First-principles data

Sr₂TiRuO₆ (space group P4/mmm, no. 123); DFT-PBE; density of states N(E) averaged over approximately EF ± 0.4 eV: 0.333 states/eV per atom; spin polarisation of the electronic states near the Fermi level: 6.87 %; largest atomic spin magnetic moment: 0.483 μ_B
GeSi₃C₃Sn (space group P3m1, no. 156), aluminum dopant on a silicon site (Al_Si) (next to 3 C), 1 out of 12; DFT-PBE (remark: doubtful); density of states N(E) averaged over approximately EF ± 0.4 eV: 0.100 states/eV per atom
WMo₂C₃ (space group P6̄m2, no. 187), neutral interstitial nitrogen atom (Nᵢ), supercell of 24 atoms; LAK; density of states N(E) averaged over approximately EF ± 0.4 eV: 0.164 states/eV per atom
Pt (space group Fm3̄m, no. 225); DFT-PBEsol; density of states N(E) averaged over approximately EF ± 0.4 eV: 1.434 states/eV per atom
simple hexagonal Sn; rev-vdW-DF2; density of states N(E) averaged over approximately EF ± 0.4 eV: 0.504 states/eV per atom
ZrTa2C3 (space group P-3m1), Sc substituting for Ta, 1 in 8; DFT-PBEsol; density of states N(E) averaged over approximately EF ± 0.4 eV: 0.261 states/eV per atom
SrCaZr2Al8 (space group Cm), neutral Al interstitial, 36-atom cell; r2SCAN+SOC; density of states N(E) averaged over approximately EF ± 0.4 eV: 0.379 states/eV per atom
Na₂HgSn (space group F4̄3m, no. 216), aluminum dopant on a mercury site (Al_Hg), 1 out of 8; DFT-PBEsol; density of states N(E) averaged over approximately EF ± 0.4 eV: 0.238 states/eV per atom
TiV2W3N6 (space group Imm2); DFT-r2SCAN; density of states N(E) averaged over approximately EF ± 0.4 eV: 0.357 states/eV per atom; excess enthalpy over a mechanical mixture of Imm2 VWN₂ and Imm2 TiWN₂: -1.320 meV per atom
YFeNi₃Pt (space group P6̄m2, no. 187); DFT-PBEsol; density of states N(E) averaged over approximately EF ± 0.4 eV: 1.098 states/eV per atom; spin polarisation of the electronic states near the Fermi level: -44.27 %; largest atomic spin magnetic moment: 2.627 μ_B
NiO (space group Fm3̄m, no. 225), lithium dopant on a nickel site (Li_Ni), dopant: Li, 12.5%; DFT-PBEsol (remark: not the ground state; doubtful); density of states N(E) averaged over approximately EF ± 0.4 eV: 0.782 states/eV per atom; total magnetic moment per cell: 3.812 μ_B; largest atomic spin magnetic moment: 1.511 μ_B
Mg₂Sn₂As₃ (space group R3m, no. 160), neutral magnesium antisite on the tin site (Mg_Sn) (6-fold site), supercell of 28 atoms; DFT-r2SCAN; density of states N(E) averaged over approximately EF ± 0.4 eV: 0.280 states/eV per atom
TaWS₂Se₂ (space group P3m1, no. 156), neutral sulfur vacancy (V_S) (next to 3 W), supercell of 24 atoms; DFT (LDA); density of states N(E) averaged over approximately EF ± 0.4 eV: 0.412 states/eV per atom
body-centered cubic Mo; revPBE; density of states N(E) averaged over approximately EF ± 0.4 eV: 0.662 states/eV per atom
Hf₂W₂C₃ (space group R3̄m, no. 166); DFT-PBE; density of states N(E) averaged over approximately EF ± 0.4 eV: 0.453 states/eV per atom
NbWS2Se2 (space group Cm), Sb substituting for S (next to 2 Nb and 1 W), 1 in 12; r2SCAN+D3(BJ) (remark: doubtful: the average over energy may be far from the value at the Fermi level itself, and can even change the other way); density of states N(E) averaged over approximately EF ± 0.4 eV: 0.400 states/eV per atom
LaB₄C₂ (space group P4/mmm, no. 123); DFT-PBEsol; density of states N(E) averaged over approximately EF ± 0.4 eV: 0.262 states/eV per atom
NbSiC2 (space group R3m), Al substituting for Si, 1 in 7; DFT-PBE; density of states N(E) averaged over approximately EF ± 0.4 eV: 0.378 states/eV per atom
ReW2O9 (space group P-3m1); DFT-PBEsol; density of states N(E) averaged over approximately EF ± 0.4 eV: 0.139 states/eV per atom
ordered SnSSe₀.₅Te₀.₅ (space group P1, no. 1), bromine dopant on a sulfur site (Br_S) (site 4 of 4), 1 out of 8; rVV10; density of states N(E) averaged over approximately EF ± 0.4 eV: 0.334 states/eV per atom
ordered PdPtSi₀.₅Ge₁.₅ (space group I4mm, no. 107); rSCAN; density of states N(E) averaged over approximately EF ± 0.4 eV: 0.210 states/eV per atom
CsMn₂P₂ (space group I4/mmm, no. 139); DFT-PBEsol; density of states N(E) averaged over approximately EF ± 0.4 eV: 0.678 states/eV per atom; spin polarisation of the electronic states near the Fermi level: -60.12 %; largest atomic spin magnetic moment: 1.792 μ_B [measured: ordered moment 2.94 μB (for Mn, at 3.5 K, by neutron diffraction, on a powder)]
HfNbO₄ (space group P4̄m2, no. 115), neutral interstitial lithium atom (Liᵢ), supercell of 24 atoms; DFT (LDA) (remark: doubtful); density of states N(E) averaged over approximately EF ± 0.4 eV: 0.583 states/eV per atom
MoAlB MAB phase; r2SCAN+rVV10; density of states N(E) averaged over approximately EF ± 0.4 eV: 0.209 states/eV per atom